Simulation summary

Cs2SnI6 (Fm-3m)
functional: PET-MAD-S 1.6 (machine-learned potential)
atomic volume: 44.9 A^3/atom
experimental value: volume = 43.67 Å³/atom (293 K, diffraction)